{"formula": "(101̄0) Sc₃Ir₂In₃ surface", "sg": "P6̄2m", "case": "t_film = 12.8 Å", "xc": "HSE06", "remark": "doubtful", "N(E) within ~0.2 eV of EF [states/eV per atom]": 0.518}
{"formula": "(112̄0) VMo₂C₂ surface", "sg": "R3̄m", "case": "t_film = 5.9 Å", "xc": "LDA", "N(E) within ~0.2 eV of EF [states/eV per atom]": 0.819}
{"formula": "cesium manganese bromide (CsMnBr₃)", "sg": "P6₃/mmc", "case": "(101̄0) face, t_film = 19.6 Å", "xc": "r2SCAN", "remark": "not the ground state", "γ_surf [J/m^2]": 0.11}
{"formula": "(1 1 0) Rh₈Ni surface", "sg": "I4/mmm", "case": "t_film = 22.5 Å", "xc": "MACE-MPA-0 (machine-learned potential)", "γ_surf [J/m^2]": 2.29}
{"formula": "Ag2CO3", "sg": "P21/m", "xc": "HSE06", "calculated largest Eg near the Fermi energy [eV]": 1.900, "calculated highest occupied to lowest unoccupied eigenvalue gap [eV]": 1.900, "experimental value": "band gap 2.5 eV (monoclinic)"}
{"formula": "LaCu2F6", "sg": "C2/m", "case": "(110) surface, 14.7 Å film", "xc": "PBEsol", "remark": "doubtful: so small a gap may close between the k-points", "calculated E_gap [eV]": 0.09}
{"formula": "HfZrSe₂Te₂", "sg": "Pm", "case": "nanosheet, 2L", "xc": "r2SCAN+D3(BJ)", "cleavage energy [J/m^2]": 0.36}
{"formula": "α-tin monosulfide", "case": "rhodium substituting for tin, on 1 of 16 sublattice sites", "xc": "PBE0-1/3", "calculated largest Eg near the Fermi energy [eV]": 1.683, "calculated highest occupied to lowest unoccupied eigenvalue gap [eV]": 1.683, "total spin moment per cell [μB]": 1, "highest spin magnetic moment among all atomic sites [μB]": 0.655, "experimental value": "undoped SnS (Pnma): band gap 1.01 eV (powder, diffuse reflectance spectroscopy)"}
{"formula": "CoSbTe", "sg": "P2₁/c", "xc": "MACE-MPA-0 (machine-learned potential)", "bulk elastic modulus [GPa]": 98}
{"formula": "CsRbSr₂Cl₆", "sg": "Cmmm", "xc": "PBEsol", "remark": "doubtful: the cell and its end members may not have kept one structure", "enthalpy of mixing ΔH_mix from the P4/mbm end members CsSrCl₃ and RbSrCl₃ [meV per atom]": 1.285}
{"formula": "Mg₄IrPdIn₂", "sg": "P6̄m2", "case": "neutral iridium-site vacancy, 32 atoms per supercell", "xc": "vdW-DF-cx", "N(E) within ~0.4 eV of EF [states/eV per atom]": 0.413}
{"formula": "Ta2Ti3C5", "sg": "Immm", "case": "(010) surface, 4.4 Å film", "xc": "PBEsol", "γ_surf [J/m^2]": 2.10}